First-principles data

Compound & Space group & System & Method & Remark & Result & observed \\
\hline
VO$_2$ & Pbca, #61 & - & r²SCAN & - & mass density 4.46 g/cm3; cohesive energy per atom 6.06 eV/atom & VO2 (P21/c): density = 4.65 g/cm³; VO2 (P21/c): cohesive energy = 5.96 eV per atom (heats of formation) \\
Hg$_2$Ta$_2$O$_7$ pyrochlore & - & gap: HSE06, wavelength: 589, thickness: 500 & r²SCAN & - & theoretical E$_P$ at the smallest direct gap 2.54 eV & - \\
cubic perovskite SrGeO$_3$ & - & - & HSE & - & theoretical E$_g$^dir 2.69 eV; theoretical fundamental gap including spin–orbit effects 1.97 eV & smallest direct gap = 3.5 eV (cubic perovskite), band gap = 2.7 eV (cubic perovskite) \\
Sm$_3$AlO$_6$ & Cmc2$_1$, #36 & - & r²SCAN+rVV10 & - & shear modulus μ 65 GPa; Young modulus 171 GPa & - \\
MnFe$_2$Si$_3$ & Cmmm, #65 & - & r²SCAN & - & K$_0$ 261 GPa & - \\
GeF$_2$ & P2$_1$2$_1$2$_1$, #19 & - & evGW0 & - & theoretical bandgap energy 7.2 eV & - \\
Sr2CuSIF2 & P4/nmm & - & r²SCAN & - & K$_0$ 26 GPa & - \\
Hf2Pt2SnGe & R3m & (10-14) surface & r²SCAN+rVV10 & may be polar & surface energy γ 2.3 J m⁻² & - \\
GaV$_4$Te$_4$Se$_4$ & F$\bar{4}$3m, #216 & - & r²SCAN+rVV10 & - & shear modulus μ 34 GPa; Young modulus 86 GPa & - \\
BeSi30N40 & Pm & (10-1) surface & r²SCAN & may be polar & surface energy γ 2.5 J m⁻² & - \\
NiAl$_2$GeO$_6$ & Pna2$_1$, #33 & - & r²SCAN+U & - & mass density 4.94 g/cm3; energy relative to competing phases 53 meV atom⁻¹ & - \\
ordered Cs$_4$Ta$_{0.5}$Nb$_{0.5}$AsS$_3$ & P1, #1 & - & r²SCAN with spin-orbit coupling & - & overall single-axis fraction of the CBM spin texture (r2SCAN) 82 %; valley splitting at the valence band maximum (r2SCAN) 71 meV & - \\
HfTiPbN & P$\bar{6}$m2, #187 & (0001) slab & r²SCAN & on the Hf side of (0001), next to Hf & E$_{FS}$(H$_2$O dissociation, adjacent fragments, r²SCAN) -3.65 eV & - \\
BaSrCaH$_4$Cl$_2$ & I4mm, #107 & - & r²SCAN & - & theoretical E$_g$^dir 3.45 eV & - \\
BiNbO$_5$ & P2$_1$/c, #14 & - & r²SCAN & - & shear modulus μ 55 GPa; Young modulus 142 GPa & - \\
Nd$_{28}$C$_2$O$_{41}$ & P$\bar{1}$, #2 & - & HSE & 4f levels left out & theoretical bandgap energy 5.0 eV & - \\
CoGe$_3$ & Cmmm, #65 & - & r²SCAN & - & maximum local magnetic moment 0.79 μB; saturation magnetization 0.00 T; spin polarization ratio at the Fermi energy (absolute value) 0.00 %; E(lowest non-FM order) − E(FM) -6.4 meV per magnetic atom & - \\
Ba$_9$Bi$_2$Te$_6$ & Cmcm, #63 & - & r²SCAN+rVV10 & - & mass density 5.21 g/cm3; energy relative to competing phases 65 meV atom⁻¹; cohesive energy per atom 4.14 eV/atom & - \\
La3SbN & Pnma & - & r²SCAN & - & cell volume per atom 27 A^3/atom & - \\
In$_2$TiO$_5$ & Pnma, #62 & - & r²SCAN+rVV10 & - & shear modulus μ 64 GPa; Young modulus 169 GPa & - \\
Mn$_2$GaB$_2$ & Cmmm, #65 & - & r²SCAN & - & maximum local magnetic moment 2.81 μB; saturation magnetization 0.00 T; spin polarization ratio at the Fermi energy (absolute value) 0.00 %; E(lowest non-FM order) − E(FM) -123 meV per magnetic atom & - \\
Li$_6$CuAl$_2$ & R$\bar{3}$m, #166 & - & r²SCAN & - & mass density 1.92 g/cm3; energy relative to competing phases 37 meV atom⁻¹; cohesive energy per atom 2.39 eV/atom; total DOS at the Fermi energy 0.37 per eV per atom & - \\
CsSc$_8$ThGe$_2$N$_6$ & Pmmn, #59 & - & r²SCAN & - & total magnetic moment per atom 0.0 μB per atom & - \\
NaAcTe2 & R-3m & - & HSE & - & theoretical E$_g$^dir 2.92 eV; theoretical fundamental gap including spin–orbit effects 2.00 eV & - \\
Sr$_2$Ag$_2$SeSF$_2$ & P4mm, #99 & - & evGW0 from r²SCAN & - & lowest direct quasiparticle bandgap at the evGW₀ level 2.74 eV & - \\
Mn$_2$Ta$_3$S$_6$ & C222$_1$, #20 & - & r²SCAN+rVV10 & - & mass density 7.65 g/cm3; energy relative to competing phases 50 meV atom⁻¹; cohesive energy per atom 5.73 eV/atom; total DOS at the Fermi energy 0.09 per eV per atom & - \\
RuCuAl$_2$ & P4/mmm, #123 & - & RPA on RPBE's orbitals, for r²SCAN's lowest face & - & surface energy in the random phase approximation 1.79 J m⁻² & - \\
orthorhombic CaHfO$_3$ & - & - & r²SCAN & - & E$_{form}$ -3.7 eV/atom & formation enthalpy = -433 kcal/mol (298 K) \\
Li2HfO3 & C2/c & - & r²SCAN & - & mass density 6.70 g/cm3; energy relative to competing phases -23 meV atom⁻¹; cohesive energy per atom 6.01 eV/atom & Li2HfO3 (Cc): density = 6.54 g/cm³ (directly measured, not X-ray density) \\
HfSnB & P$\bar{3}$m1, #164 & - & r²SCAN & - & shear modulus μ 77 GPa; Young modulus 191 GPa & - \\
U$_4$Zr$_5$C$_9$ & I4/mmm, #139 & (0 0 1) slab & GGA-PBEsol & - & surface energy γ 1.7 J m⁻² & - \\
KSc$_3$S$_5$ & Pnma, #62 & - & r²SCAN+rVV10 & - & E$_{form}$ -2.1 eV/atom & - \\